Simulation summary

Calculations on Th$_{5}$Rh$_{2}$ [C2/c, no. 15] with r²SCAN yield an average volume per atom of 28 Å³ per atom. Calculations on GaAl7V24O72 [P-1] with r²SCAN yield an average volume per atom of 15 Å³ per atom. Calculations on La$_{2}$Si$_{3}$O$_{9}$ [P6$_{3}$/m, no. 176] with r²SCAN yield an average volume per atom of 14 Å³ per atom. Calculations on Ba7Al4Ge9 [Fmm2] with r²SCAN yield an average volume per atom of 29 Å³ per atom. Calculations on La$_{24}$Ga$_{7}$VO$_{48}$ [Cm, no. 8] with r2SCANh yield an average volume per atom of 16 Å³ per atom. With r²SCAN, we obtain for YCu$_{3}$O$_{4}$ [Pm$\bar{3}$n, no. 223] an average volume per atom of 11 Å³ per atom. With r2SCAN+rVV10, we obtain for Y$_{2}$Pd$_{6}$Sn [P$\bar{3}$m1, no. 164] an average volume per atom of 18 Å³ per atom. Calculations on MoAlB MAB phase with r2SCAN+rVV10 yield an average volume per atom of 12 Å³ per atom. Experiment gives it a volume of 11.61 Å³/atom (diffraction). With r²SCAN, we obtain for Zr$_{7}$TcO$_{16}$ [P1, no. 1] an average volume per atom of 11 Å³ per atom. With optB86b-vdW, we obtain for SnSb$_{4}$Te$_{7}$ [P$\bar{3}$m1, no. 164] an average volume per atom of 32 Å³ per atom. With r2SCAN+rVV10, we obtain for Ag$_{16}$AuSn$_{7}$Te$_{8}$S$_{16}$ [Cm, no. 8] an average volume per atom of 26 Å³ per atom. With r2SCAN+rVV10, we obtain for La$_{7}$TeBr$_{12}$ [R$\bar{3}$, no. 148] an average volume per atom of 35 Å³ per atom. With r²SCAN, we obtain for Ba3SrSn2O6 [P-3m1] an average volume per atom of 20 Å³ per atom. With r²SCAN, we obtain for K3Zn2O4 [C2/c] an average volume per atom of 16 Å³ per atom. With r2SCAN+U, we obtain for Sr$_{16}$Co$_{7}$CrNb$_{8}$O$_{48}$ [C2/m, no. 12] an average volume per atom of 12 Å³ per atom. Calculations on SrCa(O2)2 [C2/m] with r²SCAN yield an average volume per atom of 13 Å³ per atom. With r2SCAN+rVV10, we obtain for Mg$_{3}$TeO$_{6}$ (magnesium orthotellurate) [R$\bar{3}$, no. 148] an average volume per atom of 11 Å³ per atom. Calculations on CeMnGe [P4/nmm, no. 129] with r²SCAN yield an average volume per atom of 22 Å³ per atom. With r²SCAN, we obtain for Gd$_{2}$AsO$_{5}$ [P4/n, no. 85] an average volume per atom of 13 Å³ per atom. Calculations on AlMo$_{2}$O$_{6}$ [P4$_{2}$/mnm, no. 136] with HSE yield an average volume per atom of 10 Å³ per atom. Calculations on Tl6SeS2 [P31m] with r2SCAN+rVV10 yield an average volume per atom of 29 Å³ per atom. With r²SCAN, we obtain for Nb$_{3}$Mo$_{7}$ [P4/mmm, no. 123] an average volume per atom of 16 Å³ per atom. Calculations on ordered ScW$_{0.9375}$Mo$_{0.0625}$N$_{3}$ [R3, no. 146] with r2SCANh yield an average volume per atom of 12 Å³ per atom. Calculations on AgIn$_{31}$Sn$_{16}$S$_{16}$ [P2, no. 3] with r2SCAN+rVV10 yield an average volume per atom of 30 Å³ per atom. With r²SCAN, we obtain for ordered In$_{0.5}$Ga$_{0.5}$Br$_{2}$ [P2/c, no. 13] an average volume per atom of 36 Å³ per atom. Calculations on Hf2IrAl8 [P4/mmm] with r²SCAN yield an average volume per atom of 17 Å³ per atom. Calculations on Ti$_{7}$Nb$_{8}$C$_{16}$Bi [P$\bar{1}$, no. 2] with r²SCAN yield an average volume per atom of 11 Å³ per atom. Calculations on Ba$_{2}$PtCu [R3m, no. 160] with r2SCAN+rVV10 yield an average volume per atom of 36 Å³ per atom. With HSE, we obtain for double perovskite strontium copper tellurate an average volume per atom of 13 Å³ per atom. Measurements on it find a volume of 12.49 Å³/atom (diffraction). With r²SCAN, we obtain for CaMg$_{2}$As$_{2}$ [P$\bar{3}$m1, no. 164] an average volume per atom of 23 Å³ per atom. When CaMg2As2 (P-3m1) is measured, the volume is 23.26 Å³/atom (diffraction). With MS2, we obtain for Mg$_{32}$Pt$_{16}$AlSn$_{15}$ [Fmm2, no. 42] an average volume per atom of 19 Å³ per atom. Calculations on Sc$_{3}$Ni$_{2}$Ga$_{9}$ [Immm, no. 71] with r²SCAN yield an average volume per atom of 16 Å³ per atom.